vacancy-ordered double perovskite cesium hexachlorostannate(IV), (111) facet, 18.6 Å film / HSE06@PBE / calculated smallest direct gap: 4.147 eV; vs measured: bulk Cs2SnCl6 (cubic vacancy-ordered double perovskite, Fm-3m): optical gap = 3.97 eV (powder, UV-visible reflectance/absorption)
2H-tungsten telluride [No. 194], nanosheet, 3 layers / HSE06@PBE / calculated smallest direct gap: 1.556 eV
ordered GaSe0.5S0.5 [No. 186] / PBE+D3(BJ) / calculated smallest direct gap: 1.197 eV
hafnon (hafnium orthosilicate), (110) facet, 4.7 Å film / HSE06@PBE / calculated smallest direct gap: 5.659 eV
H4NBr [No. 215] / PBE+D3 / calculated smallest direct gap: 4.411 eV
tetragonal BaFe2As2 [I4/mmm], (100) surface, 4.0 Å film / PBE (remark: doubtful) / calculated smallest direct gap: 0.327 eV
ordered Al0.5Ga0.5As [No. 8], (010) facet, 17.9 Å film / HSE06@PBE / calculated smallest direct gap: 2.091 eV
SnZnSSe [R3m], sheet, 2 layers / HSE06@PBE / calculated smallest direct gap: 2.103 eV
ordered Cd0.4Zn0.6S [No. 160], (11-20) facet, 3.9 Å film / PBEsol / calculated smallest direct gap: 2.581 eV
HfO2 (hafnium dioxide) [No. 137], (100) facet, 3.6 Å film / PBEsol / calculated smallest direct gap: 3.909 eV; vs measured: bulk HfO2 (monoclinic, P21/c): smallest direct gap = 5.61 eV (powder, 300 K, diffuse reflectance)
MgSiO3 (magnesium metasilicate), (100)-oriented film, about 10 Å thick (on the ordered crystal's own axes), with Ge for the outermost Si / PBEsol / calculated smallest direct gap: 2.668 eV
In2Ga2AlP5 [Cm] / HSE06@PBE / calculated smallest direct gap: 2.227 eV
PbSiC2 [P3m1], (11-20) surface, 6.8 Å film / HSE06@PBE / calculated smallest direct gap: 0.831 eV
PbSnSSe [No. 156], (11-20) facet, 8.2 Å film / PBE / calculated smallest direct gap: 1.056 eV
MoPtS3Se [No. 6], nanosheet, 3 layers / r2SCAN+rVV10 (remark: doubtful: the gap is so narrow that the bands may be crossed or inverted) / calculated smallest direct gap: 0.377 eV
HfPtSSe3 [Pm], sheet, 1 layer / HSE06 / calculated smallest direct gap: 1.572 eV
2H-tin(IV) sulfide [No. 164], nanosheet, 3 layers / HSE06@PBE / calculated smallest direct gap: 2.520 eV; vs measured: bulk SnS2 (P-3m1): smallest direct gap = 2.88 eV (optical measurement)
Cs2SnI6 (cesium hexaiodostannate(IV)) [No. 225], (111) facet, 13.9 Å film / PBE0@PBE / calculated smallest direct gap: 1.933 eV
ordered Ga0.25Al0.75N [No. 8] / HSE06@PBE / calculated smallest direct gap: 4.661 eV; vs measured: Ga0.25Al0.75N (alloy, wurtzite, P63mc): band gap = 5.25 eV (film, 300 K, deep-UV photoluminescence)
Li3AgPCl [No. 160], (11-20) facet, 10.6 Å film / HSE06@PBE / calculated smallest direct gap: 2.375 eV
Li2SiO3 (lithium metasilicate) [No. 36], (110) facet, 14.0 Å film / HSE06@PBE / calculated smallest direct gap: 5.928 eV
GeSiN2O [No. 4], (100) facet, 9.6 Å film / HSEsol / calculated smallest direct gap: 4.496 eV
Sn3PtSe8 [No. 12], nanosheet, 2 layers / HSE06@PBE / calculated smallest direct gap: 1.301 eV
RbCl (rubidium chloride) [No. 221], (110) facet, 13.7 Å film / PBEsol+D3 / calculated smallest direct gap: 4.700 eV; vs measured: bulk RbCl (NaCl structure, Fm-3m): band gap = 8.35 eV
tetradymite-type Bi2Te2Se / r2SCAN+D3(BJ) / calculated smallest direct gap: 0.524 eV; vs measured: band gap = 0.3 eV (kawazulite, rhombohedral tetradymite-type, single crystal, 295 K, infrared reflectance with Kramers-Kronig analysis)
Si (silicon), (001) facet, 4.1 Å film, hydrogen-capped / r2SCAN / calculated smallest direct gap: 2.808 eV; vs measured: bulk Si (diamond, Fd-3m): smallest direct gap = 3.4 eV (approximate)
Bi3SbSeTe5 [No. 8], (010) facet, 4.3 Å film / optB88-vdW / calculated smallest direct gap: 1.187 eV
SnPt2S6 [No. 162] / rVV10 / calculated smallest direct gap: 1.333 eV
rhombohedral perovskite BiAlO3, (11-20) facet, 8.0 Å film / HSE06@PBE / calculated smallest direct gap: 3.388 eV
ordered GaTe0.25Se0.25S0.5 [No. 8] / HSE06@PBE / calculated smallest direct gap: 1.699 eV
corundum-type indium sesquioxide [No. 167], (0001) facet, 12.3 Å film / PBEsol / calculated smallest direct gap: 1.232 eV; vs measured: bulk In2O3 (cubic, Ia-3): band gap = 2.8 eV
LuF3 (lutetium trifluoride) [No. 164], (11-20) facet, 3.9 Å film / WC / calculated smallest direct gap: 7.103 eV